Calculations on CuAl3 in P4/mmm with r²SCAN+rVV10, from the Fermi surface yield an average plasma frequency of 9.29 eV.
Calculations on Lu4YNiCu2 in P4/mmm, No. 123 with r2SCAN yield a maximum phonon frequency ω_max at the Gamma point (no NAC) of 144 cm⁻¹, a frequency of the lowest-lying optical mode of 39 cm⁻¹ and an in-phase vibration frequency of Y and its periodic replicas of 85 cm⁻¹.
With HSE06, we obtain for KCdZn3P3 in R3m, No. 160 a calculated minimum vertical gap between the valence and conduction bands of 0.59 eV.
With HSE06, we obtain for KBiO2 in C2/c, No. 15 (remark: without LO-TO splitting) a highest optical phonon frequency at Γ of 561 cm⁻¹.
Calculations on K2O in P-3m1, No. 164 with HSE06 yield a calculated minimum vertical gap between the valence and conduction bands of 2.52 eV.
With r2SCAN, we obtain for SrSn2As2 in R-3m, No. 166 a formation energy of -0.63 eV per atom.
With PBEsol, we obtain for NiAl2 in Fm-3m, No. 225 a magnetization M of 0.00 μB/atom.
With r²SCAN+rVV10, we obtain for BiSbBr2 in C2/m, No. 12 an electron band mass of 0.32 m_0.
Calculations on cubic perovskite CsMgF3 with DD-r²SCANH with spin-orbit coupling yield an offset of the lowest direct gap above the band gap computed with DD-r²SCANH of 0.05 eV.
With r²SCAN+D4, we obtain for AlSbI5 in C2/m, No. 12 a highest ¹²¹Sb NQR frequency of 149.0 MHz.
With r²SCAN+rVV10, from the Fermi surface, we obtain for LuCCl in C2/m, No. 12 an average plasma frequency of 4.11 eV.
With PBEsol, we obtain for a (211)-oriented Nb6GaTe surface in Pm-3, No. 200 a specific surface energy of 2.10 J m-2.
With r2SCAN, we obtain for CuS in F-43m, No. 216 (wavelength: 1240, thickness: 200) a CIE a* of -5, a b* value of 63, a chroma C* of 63, a solar absorptance of a flat surface of 24 %, a daylight transmittance at a film thickness of 200 nm of 1 % and an energy width of the hyperbolic regime of 0.00 eV.
Calculations on Au2InAl2 in I4/mmm, No. 139 with r2SCAN yield an average interband ε_2 from 800 to 2500 nm of 35.3, an average C_abs/V of a small sphere in water (λ = 700–1350 nm) of 2.5 μm² per μm³ and an average C_abs/V of a small sphere in water (λ = 400–700 nm) of 11.2 μm² per μm³.
Calculations on monoclinic LiYO2 with HSE06 yield a calculated bandgap energy of 5.86 eV.
Calculations on Ba3SeS2 in P-3m1, No. 164 with HSE06 yield a volume per atom of 34.1 Å³/atom.
Calculations on CuIn in P6/mmm, No. 191 with PBEsol yield an electrical resistivity at 300 K of 8.6 micro-ohm cm.
With HSE06, on the structure from r²SCAN+rVV10, we obtain for double perovskite Ba2YSbO6 in Fm-3m an ion-clamped dielectric constant from the HSE06 hybrid functional of 3.80.
With r2SCAN, we obtain for NaIrS2 in P-3m1, No. 164 a formation energy of -0.86 eV per atom.
With HSE06, we obtain for LiTaN2 in R-3m, No. 166 a calculated minimum vertical gap between the valence and conduction bands of 2.94 eV.
When NiGa (Pm-3m) is measured, the volume is 12.02 Å³/atom (diffraction). With r2SCAN, we obtain for NiGa in P6/mmm a volume per atom of 13.9 Å³/atom.
With r2SCAN, we obtain for Sr3GaSb3 in C2/m, No. 12 a calculated minimum vertical gap between the valence and conduction bands of 0.43 eV.
Calculations on Na2SnTeO6 in R-3 with r2SCAN yield an electron band mass of 0.47 m_0.
Calculations on B2 YCd in Pm-3m, No. 221 with r2SCAN yield an electrical resistivity at 300 K of 27.6 micro-ohm cm.